| crystal | space group | case | theory | remark | result | lab value |
|---|---|---|---|---|---|---|
| rhombohedral BiFeO3 | R3c | Co substituting for Fe, 1 in 6 | PBE | - | calculated max. energy gap near EF 0.343 eV; calculated E_LUMO − E_HOMO 0.000 eV | - |
| MgO | - | - | r2SCAN+D3(BJ) | - | calculated max. energy gap near EF 5.729 eV; calculated E_LUMO − E_HOMO 5.729 eV | band gap = 7.8 eV (direct) |
| InTe | - | neutral missing tellurium atom in a sheet, 36-atom supercell | PBE0@PBE | - | calculated max. energy gap near EF 1.771 eV; calculated E_LUMO − E_HOMO 1.771 eV | - |
| Bi2Se3 | Pnma | chromium dopant on a bismuth site (site 1 of 2), doped with 6.25% chromium | r2SCAN0 | - | calculated max. energy gap near EF 1.972 eV; calculated E_LUMO − E_HOMO 1.972 eV; net spin magnetic moment per cell 3 μB; maximum local spin moment 3.326 μB | undoped Bi2Se3 (tetradymite, R-3m): band gap = 0.27 eV (298 K) |
| CaMg2I6 | - | nanosheet | PBE | - | calculated max. energy gap near EF 3.704 eV; calculated E_LUMO − E_HOMO 3.704 eV | - |
| HfSiO4 | F-43m | neutral missing oxygen atom, 24-atom supercell | PBE | - | calculated max. energy gap near EF 3.653 eV; calculated E_LUMO − E_HOMO 3.653 eV | undoped HfSiO4 (amorphous): band gap = 6.0 eV |
| WMoSe2Te2 | P3m1 | arsenic dopant on a selenium site (next to 3 Mo), sublattice concentration 1/8 | r2SCAN+rVV10 | - | calculated max. energy gap near EF 0.249 eV; calculated E_LUMO − E_HOMO 0.000 eV | - |
| ilmenite-type NaNbO3 | R-3 | - | AM05 | - | calculated max. energy gap near EF 4.062 eV; calculated E_LUMO − E_HOMO 4.062 eV | NaNbO3 (Pbcm): band gap = 3.48 eV |
| Ga4SeS3 | Pm | neutral interstitial gallium, 32-atom supercell | r²SCAN | - | calculated max. energy gap near EF 0.587 eV; calculated E_LUMO − E_HOMO 0.262 eV | - |
| Na2GeO3 | Cmc2_1 | - | PBEsol | - | calculated max. energy gap near EF 3.059 eV; calculated E_LUMO − E_HOMO 3.059 eV | - |
| CdInAlS4 | - | neutral missing sulfur atom (next to 3 Cd and 1 In) in a sheet, 28-atom supercell | r2SCAN+D4 | - | calculated max. energy gap near EF 1.443 eV; calculated E_LUMO − E_HOMO 1.443 eV | - |
| AlN | - | - | PBE+D4 | - | calculated max. energy gap near EF 4.254 eV; calculated E_LUMO − E_HOMO 4.254 eV | band gap = 6.2 eV (wurtzite, 298 K) |
| YNbO4 | P2/c | neutral missing oxygen atom (4-fold site), 24-atom supercell | HSEsol | - | calculated max. energy gap near EF 2.769 eV; calculated E_LUMO − E_HOMO 1.816 eV | undoped YNbO4 (monoclinic fergusonite, C2/c): band gap = 4.55 eV (powder, UV-vis diffuse reflectance) |
| GeSi7 | R3m | gallium dopant on a germanium site, sublattice concentration 1/4 | rev-vdW-DF2 | - | calculated max. energy gap near EF 0.367 eV; calculated E_LUMO − E_HOMO 0.000 eV | - |
| Bi2InSbTe6 | - | neutral Te vacancy (next to 2 Bi and 1 In) in a sheet, 20-atom cell | SCAN | - | calculated max. energy gap near EF 0.397 eV; calculated E_LUMO − E_HOMO 0.397 eV | - |
| SnSiO4 | Cmmm | gallium dopant on a tin site, doped at 1 in 4, biaxially strained by +2% in the (001) plane (tetragonal {001}) | PBEsol | - | calculated max. energy gap near EF 2.131 eV; calculated E_LUMO − E_HOMO 0.000 eV | - |
| Zr3SiO8 | Cmmm | niobium dopant on a zirconium site (site 2 of 2), sublattice concentration 1/6 | PBE | - | calculated max. energy gap near EF 1.536 eV; calculated E_LUMO − E_HOMO 0.451 eV | - |
| Na4HgP2 | R-3m | As substituting for P, 1 in 8 | LAK | - | calculated max. energy gap near EF 1.369 eV; calculated E_LUMO − E_HOMO 1.369 eV | - |
| 2H-SiGe | - | - | PBE0@PBE | - | calculated max. energy gap near EF 1.563 eV; calculated E_LUMO − E_HOMO 1.563 eV | Si0.5Ge0.5 (alloy, amorphous): optical gap = 1.45 eV (film, hydrogenated a-Si,Ge:H, about 50 at.% Ge, glow discharge, Tauc plot) |
| CaFCl | P6_3/mmc | neutral missing fluorine atom, 24-atom supercell | PBE | - | calculated max. energy gap near EF 4.292 eV; calculated E_LUMO − E_HOMO 0.577 eV | - |
| Te11Se | P1 | neutral interstitial oxygen, 36-atom supercell | HSE03 | - | calculated max. energy gap near EF 0.662 eV; calculated E_LUMO − E_HOMO 0.662 eV | - |
| 2H-WSe2 | P6_3/mmc | +4.5% biaxial strain in the (0001) plane | HSE06 | - | calculated max. energy gap near EF 1.037 eV; calculated E_LUMO − E_HOMO 1.037 eV | WSe2 (P63/mmc): band gap = 1.2 eV (n-type) |
| NaIO2F2 | Cmcm | mercury dopant on a sodium site, sublattice concentration 1/4 | LAK | - | calculated max. energy gap near EF 2.330 eV; calculated E_LUMO − E_HOMO 0.841 eV | - |
| GaAl4As3Sb2 | Cm | - | HSE06 | - | calculated max. energy gap near EF 0.859 eV; calculated E_LUMO − E_HOMO 0.859 eV | - |
| SiC | P3m1 | - | HSE06 | - | calculated max. energy gap near EF 2.671 eV; calculated E_LUMO − E_HOMO 2.671 eV | SiC (phase not stated): band gap = 2.86 eV (298 K, one of two polymorphs) |
| TiSiO4 | P2 | - | HSE03 | - | calculated max. energy gap near EF 5.319 eV; calculated E_LUMO − E_HOMO 5.319 eV | - |
| LiSrIn3P4 | P-43m | cadmium dopant on an indium site, doped with 16.7% cadmium | PBE0 | doubtful: the k-mesh, or the interpolation on it, may be too coarse | calculated max. energy gap near EF 0.893 eV | - |
| HfZr2GeO8 | Pm | - | r²SCAN | - | calculated max. energy gap near EF 4.401 eV; calculated E_LUMO − E_HOMO 4.401 eV | - |
| Al4GeO8 | C2/m | - | HSEsol | - | calculated max. energy gap near EF 5.765 eV; calculated E_LUMO − E_HOMO 5.765 eV | - |
| WMo3S3Se5 | P3m1 | As substituting for S (site 3 of 3), 1 in 9 | LAK | doubtful | calculated max. energy gap near EF 0.544 eV | - |
| Mg2Zn4S3Te3 | P3m1 | phosphorus dopant on a sulfur site (site 2 of 3), sublattice concentration 1/9 | PBEsol+D3 | - | calculated max. energy gap near EF 0.921 eV; calculated E_LUMO − E_HOMO 0.000 eV | - |
| Al2AsSb | P1 | selenium dopant on an arsenic site (site 3 of 3), sublattice concentration 1/6 | B3LYP | - | calculated max. energy gap near EF 0.726 eV; calculated E_LUMO − E_HOMO 0.000 eV | - |